DFT results

Calculations on HfZrN2 (R-3m) (compare: structure) with DFT-LDA yield a LDA equilibrium volume of 11.37 Å3/atom and an E_form calculated within the LDA of -2.132 eV/atom.
Calculations on AlGeO3 (P-31m) (compare: mixture) with DFT-LDA yield a LDA equilibrium volume of 11.40 Å3/atom and an E_form calculated within the LDA of -2.585 eV/atom.
Calculations on eta-Nb3Cr3C (compare: mixture) with DFT-LDA yield a LDA equilibrium volume of 13.03 Å3/atom and an E_form calculated within the LDA of -0.205 eV/atom.
Calculations on monoclinic Y4Al2O9 (compare: mixture) with DFT-LDA yield a LDA equilibrium volume of 13.06 Å3/atom and an E_form calculated within the LDA of -3.746 eV/atom. As measured, it has a volume of 13.60 Å³/atom (293 K, diffraction).
With DFT-LDA, we obtain for Mn5Al (Cmmm) (compare: mixture) a LDA equilibrium volume of 10.64 Å3/atom, an E_form calculated within the LDA of -0.028 eV/atom and a largest magnetic moment on any atom from DFT-LDA of 1.95 μB.